stishovite (silicon(IV) oxide) (space group No. 136) was studied in r2SCAN (remark: doubtful: the result may owe much to the strain of another method's geometry), where its theoretical smallest direct gap equals 5.748 eV. When SiO2 (P42/mnm) is measured, the optical gap is 8.75 eV (single crystal, 290 K, optical absorption threshold).
tetragonal lanthanum yttrium aluminum oxide LaYAl₂O₆ (space group No. 123) was studied in PBEsol, where its volume equals 10.3 Å³/atom.
Within PET-OMAD-S (machine-learned potential), trigonal ordered CdS₀.₈₇₅Se₀.₁₂₅ (space group No. 156) is found to have a volume of 25.1 Å³/atom.
Within PBE, trigonal ordered Zr₀.₂₅Ti₀.₇₅O₂ (space group No. 156) is found to have a volume of 26.2 Å³/atom.
Within PBEsol, cubic nickel(IV) oxide (NiO₂) (space group No. 227) is found to have a theoretical smallest direct gap of 1.110 eV.
Within WC, LiInHf2O6 (space group R3) (+2% uniaxial strain along [0001], other dimensions held) is found to have a theoretical band gap of 3.68 eV.
Within PBEsol, hexagonal palladium ruthenium iridium germanide Pd₂RuIrGe₂ (space group No. 187) is found to have a volume of 14.3 Å³/atom.
rhombohedral titanium carbide Ti₈C₅ (space group No. 166) was studied in PBEsol, where its volume equals 12.1 Å³/atom.
orthorhombic ordered Hf₀.₂₅Zr₀.₅Ti₀.₂₅O₂ (space group No. 35) (ε_biax = +2.4% in the (001) plane, all other strains zero) was studied in PBE, where its energy relative to the unstrained cell equals 16.02 meV/atom and its mean in-plane stress, positive in tension equals 8.192 GPa.
Within PET-OMat-S (machine-learned potential), a sheet of Cu2MnBr6 (+3% biaxial strain in its plane) is found to have an energy relative to the unstrained cell of 3.716 meV/atom and a mean in-plane stress, positive in tension of 0.410 N/m.
rhombohedral ordered Sn₀.₇₅Si₀.₂₅O₂ (space group No. 148) was studied in PW91, where its mean electron effective mass equals 0.16 m_e.
δ-SnAu (space group No. 194) was studied in MS2 (remark: doubtful: it includes the strain energy of another functional's geometry), where its formation energy equals -0.23 eV/atom. In experiments on SnAu (P63/mmc), the formation enthalpy is -30.5 kJ/mol (at 273 K, by metal solution calorimetry).